orthorhombic TiAlCoCu₂ in Cmcm, orthorhombic / r²SCAN / volume per atom 12.5 Å³/atom
monoclinic titanium disilicide in P2₁/m, monoclinic / GGA-PBEsol / volume per atom 13.9 Å³/atom; vs experiment: TiSi2 (Fddd): volume = 14.14 Å³/atom (diffraction)
tetragonal Zr₅Ga₃ in I4/mcm, tetragonal / GGA-PBEsol / volume per atom 19.3 Å³/atom
monoclinic PdNiSn₄ in P2₁/c, monoclinic / r²SCAN / volume per atom 21.2 Å³/atom
tetragonal Cr₈N in P4₂/mnm, tetragonal / SevenNet-l3i5 (machine-learned potential) / volume per atom 11.4 Å³/atom
hexagonal V₄AuAlC₂ in P-6m2, hexagonal / PET-MAD-S 1.6 (machine-learned potential) / volume per atom 12.1 Å³/atom
monoclinic Sn₂GeSi₃N₈ in Cc, monoclinic / GGA-PBEsol / volume per atom 12.7 Å³/atom
CaCo2SiP in I4mm / GGA-PBEsol / volume per atom 13.9 Å³/atom